PBE+D3 predicts that KNaH2O2 [Pm] (remark: doubtful) has a directionally averaged hole effective mass (harmonic mean) of 1.637 m_0. GW (G0W0@PBEsol) predicts that BAlN2 [P-4m2] (-1.5% biaxial strain in the (001) plane) has a computed energy gap of 4.64 eV. PBE gives AlVO4 [I-4m2] a lowest optical-branch frequency at the BZ center (negative for an imaginary mode) of -300.7 cm^-1. PBE gives CrB-type NdGa ((010) plane strained biaxially by -1%) a volume per atom of 26.6 A^3/atom. When unstrained NdGa (Cmcm) is measured, the volume is 26.04 Å³/atom (diffraction). PBEsol gives phenacite-type Ge3N4 (+1.2% axial strain in the [1-100] direction) (remark: doubtful) a directionally averaged hole effective mass (harmonic mean) of 4.956 m_0. revPBE predicts that ScGaAl2N4 [Pm] ((010) plane strained biaxially by +3%) has a computed lowest direct bandgap of 3.054 eV. PET-MAD-S 1.6+D3(BJ) (machine-learned potential) predicts that Ga3AsSb2 [Imm2] has a volume per atom of 26.3 A^3/atom. PBE predicts that Nb3V2N5 [R-3m] (at 2 GPa) has a DOS near E_F (about ±0.2 eV) of 0.637 states/eV per atom. PBEsol predicts that GaAlInP3 [P3m1] (P3m1 ordered phase, 50% dissimilar pairs) has a volume per atom of 21.9 A^3/atom. PBE predicts that θ-Al2O3 [C2/m] (+1.5% biaxial strain in the (001) plane) has a length of lattice vector a of 12.11 angstrom, a cell length b of 2.984 angstrom, a cell length c of 5.634 angstrom, a ρ_calc of 3.433 g/cc, an average nearest-neighbor distance ⟨d_NN⟩ of 1.809 angstrom and a d_min(Al–first shell) of 1.772 angstrom. As measured, Al2O3 (C2/m) has a = 11.854, b = 2.904, c = 5.622 Å (neutron powder diffraction, on the paper's own axes). As measured, unstrained Al2O3 (θ, C2/m) has a density of 3600 kg/m³ (approximate value). LDA predicts that TiWO5 [Amm2] ((010) biaxial strain, ε_∥ = +3%, ε_⊥ = 0) has a strain energy E_s of 35.56 meV atom⁻¹ and an average in-plane normal stress (+ tensile, − compressive) of 14.41 GPa. PBE gives AgAu2 [Cmcm] ((001) plane strained biaxially by +0.5%) a distance from Ag to its farthest first-shell neighbor of 2.942 angstrom and an ε_zz (z normal to the (001) plane) of -0.743 %. r2SCAN predicts that Al3As2Sb [Cm] has a computed energy gap of 1.36 eV. PBEsol gives wurtzite ZnS (-1% axial strain in the [11-20] direction) a computed lowest direct bandgap of 2.123 eV. In the lab, unstrained ZnS (2H, P63mc) shows a band gap of 3.91 eV (2 K, gap at Gamma). PBE predicts that Zn2MgWO6 [I4/m] has an average electron effective mass of 0.31 m_0. PET-MAD-S 1.6 (machine-learned potential) gives CuNiSeTe [R3m] a volume per atom of 17.9 A^3/atom.